According to r²SCAN, monoclinic strontium manganese nickel silicide (SrMnNiSi2) (space group C2) has a magnetization M of 0.4 μB/atom.
In the lab, SnFe3 (P63/mmc) shows a net moment of 1.7 μB/atom (at 2 K, by SQUID magnetometry, on a single crystal). According to r²SCAN, cubic intermetallic SnFe3 (space group Pm-3m) has a magnetization M of 2.0 μB/atom.
According to HSEsol, orthorhombic intermetallic RhPd3 (space group Pmmn) has a magnetization M of 0.7 μB/atom.
At the MS1 level, orthorhombic intermetallic Fe5Pt4Pd (space group Pmmm) shows a magnetization M of 1.7 μB/atom.
At the GGA-PBEsol level, TiVO4 (space group I41md) (+2% uniaxial strain along [100], other dimensions held) shows a magnetization M of 0.2 μB/atom.
According to HSE06, orthorhombic iron telluride (Fe2Te) (space group Cmcm) has a magnetization M of 1.9 μB/atom.
At the GGA-PBEsol level, ErZrBi (space group P4/nmm) (at 1.5 GPa) (remark: doubtful: the cells may be in different spin or electronic states, so their differences needn't come from the stated change) shows a magnetization M of 0.8 μB/atom.
According to r²SCAN, tetragonal USiS (space group P4/nmm) ((001)-plane biaxial strain: +2.4%, cell clamped out of plane) has a magnetization M of 0.8 μB/atom.
According to r²SCAN, rhombohedral intermetallic ZrMnZn3Hg (space group R3m) (+1.6% axial strain in the [0001] direction) has a magnetization M of 0.3 μB/atom.
At the HSE12s level, monoclinic intermetallic Co2NiPd (space group P21/m) (remark: doubtful: the run may have ended in a false, metastable or unconverged electronic or spin state) shows a magnetization M of 1.4 μB/atom.
According to GGA-PBEsol, monoclinic intermetallic Fe2PdMn6 (space group C2/m) (remark: not the ground state; doubtful) has a magnetization M of 0.2 μB/atom.
In the lab, unstrained MnAlGe (Cu2Sb type, P4/nmm) shows a saturation moment per atom of 0.567 μB. At the LDA level, C38-type MnAlGe (-2.25% biaxial strain parallel to (001)) shows a magnetization M of 0.6 μB/atom.
At the GGA-PBEsol level, orthorhombic gadolinium niobium oxide (Gd3NbO7) (space group C2221) (under +4.5% shear between [010] and [100]) shows a magnetization M of 1.9 μB/atom.
At the r²SCAN level, CuAl2O4 (space group Fd-3m) (+1% uniaxial strain along [111], other dimensions held) shows a magnetization M of 0.1 μB/atom.
At the HSE06 level, monoclinic gadolinium tin oxide (Gd2Sn2O7) (space group C2/m) shows a magnetization M of 1.3 μB/atom.
According to r2SCAN+SOC, tetragonal bismuth iron aluminum oxide (BiFe2AlO6) (space group P4/mmm) has a magnetization M of 0.7 μB/atom.
At the MGGAC level, rhombohedral aluminum nickel oxide (AlNiO3) (space group R3c) (in the TiNiO3 lattice) shows a magnetization M of 0.2 μB/atom.
According to HSE06+D3(BJ), HfZrVSe6 (space group R3) (on the lattice of HfZrVS6) has a magnetization M of 0.2 μB/atom.
At the HSE06 level, CaMnCl5 (space group C2/c) shows a magnetization M of 0.6 μB/atom.
According to AM05, tetragonal intermetallic Ti3Co2Cu2 (space group I4/mmm) (at 9 GPa) has a magnetization M of 0.0 μB/atom.
According to r2SCAN+rVV10, Cs2NiF5 (space group P4/mmm) has a magnetization M of 0.0 μB/atom.
According to optB88-vdW, CoAlF6 (space group R-3) (on the lattice of IrAlF6) has a magnetization M of 0.5 μB/atom.
According to HSE06, monoclinic intermetallic Re3Fe2Co3 (space group Pm) has a magnetization M of 0.6 μB/atom.
According to GGA-PBEsol, orthorhombic CrAsSe (space group Pca21) (magnetic ordering: 90° spiral) has a magnetization M of 0.0 μB/atom.
At the r2SCAN+rVV10 level, TlCrO2Cl2 (space group Pmm2) (spins ferromagnetic) shows a magnetization M of 0.5 μB/atom.
According to OFR2, tetragonal iron cobalt silicide (Fe6CoSi) (space group P4/mmm) (+1.5% biaxial strain parallel to (110)) has a magnetization M of 1.9 μB/atom.
At the TPSS level, LiNbO3-type TiFeO3 shows a magnetization M of 0.8 μB/atom.
At the rVV10 level, monoclinic C4H12Br4CuN2 (space group C2/c) (at 9 GPa) (remark: doubtful: the cell isn't fully relaxed) shows a magnetization M of 0.0 μB/atom.
At the GGA-PBEsol level, ZnV2O4 (space group R3m) (spins alternating (11-20) planes) (remark: doubtful: a label or description may not fit the structure that was computed) shows a magnetization M of 0.0 μB/atom.
According to vdW-DF, rhombohedral VSb3Se8 (space group R-3m) has a magnetization M of 0.1 μB/atom.
In the lab, unstrained FeGe (B20, P213) shows a saturation moment per atom of 0.5 μB (bulk, field-saturated helimagnet). At the r²SCAN level, hexagonal FeGe (space group P6/mmm) (-1.5% uniaxial strain along [0001]) shows a magnetization M of 1.1 μB/atom.
At the GGA-PBEsol level, FeCoSi (space group Pnma) (+2.4% biaxial strain in the (010) plane) shows a magnetization M of 0.7 μB/atom.